Simulation summary

Within DD-r²SCANH, SnGeSeTe in No. 160 (pressurized to 1 GPa) is found to have a computed band gap of 0.57 eV.
NiSiO3 in R-3 (-0.75% uniaxial strain along [0001]) was studied in TASK, where its computed band gap equals 2.22 eV.
When BN (P63mc) is measured, the longitudinal speed of sound is 16 km/s (wurtzite, orientational average, inelastic X-ray scattering) and the transverse speed of sound is 11450 m/s (wurtzite, orientational average, inelastic X-ray scattering). When BN (F-43m) is measured, the Poisson's ratio is 0.12 (single crystal, dense-aggregate value from single-crystal elastic constants). When BN (hexagonal, P63/mmc) is measured, the Young's modulus is 85.5 GPa (ceramic, 298 K, hot-pressed, parallel to pressing direction). When BN (zincblende, F-43m) is measured, the shear modulus is 399 GPa (single crystal, Brillouin scattering). Within r2SCAN, w-BN in P63mc is found to have a shear modulus (VRH average) of 403.6 GPa, a Young's modulus (Voigt–Reuss–Hill average) of 901.2 GPa, an ω<sub>max</sub>(Γ) of the simulation cell of 1163 cm⁻¹, a Poisson's ratio (Hill) of 0.117, a longitudinal wave speed c<sub>L</sub> in a polycrystal of 16.34 km/s and an aggregate shear-wave velocity V<sub>S</sub> of 10.76 km/s.
CsLiNiF6 in P312 (on the lattice of CsLiPdF6) was studied in r2SCAN (remark: without LO-TO splitting), where its top zone-centre optical mode equals 647 cm⁻¹.
La2NiRhGe6 in Amm2 was studied in HSE06, where its computed band gap equals 0.00 eV.
Zn<sub>2</sub>Pt<sub>2</sub>La in No. 123 was studied in r2SCAN, where its atomic volume equals 19.6 Å^3/atom.
Within MACE-MPA-0 (machine-learned potential), V<sub>2</sub>TaN<sub>3</sub> in No. 123 is found to have a C<sub>44</sub> of 91.97 GPa, a Poisson's ratio (Hill) of 0.305, a longitudinal wave speed c<sub>L</sub> in a polycrystal of 7.080 km/s, an aggregate shear-wave velocity V<sub>S</sub> of 3.749 km/s and a Debye temperature derived from elastic moduli of 559.0 K.
Al<sub>2</sub>InB<sub>2</sub>As<sub>5</sub> in No. 160 (+2.25% [11-20]/[0001] shear strain) was studied in LDA, where its E(ε) − E(0) equals 1.215 meV atom⁻¹ and its shear component of the stress tensor equals 0.882 GPa.
SnBaK2I6 in R3 (+0.8% uniaxial deformation along [11-20]) was studied in HSE06 (remark: without LO-TO splitting), where its top zone-centre optical mode equals 105 cm⁻¹.
Within r2SCAN, HgZnCd<sub>3</sub>Se<sub>3</sub>Te<sub>2</sub> in No. 8 is found to have a mass density of 6.076 g/cm3, a mean nearest-neighbour (NN) spacing of 2.622 Å, a cell length a of 22.93 Å, a b lattice parameter of 4.382 Å, a length of lattice vector c of 6.186 Å and an angle β between the conventional lattice vectors a and c of 105.6 °.
MgGa<sub>2</sub>O<sub>4</sub> (magnesium gallium oxide) in No. 63 was studied in MACE-MPA-0+D3(BJ) (machine-learned potential), where its atomic volume equals 9.5 Å^3/atom.
Within BEEF-vdW, InSr<sub>3</sub>O in No. 221 ((001) biaxial strain, ε = +1%) is found to have an atomic volume of 29.3 Å^3/atom.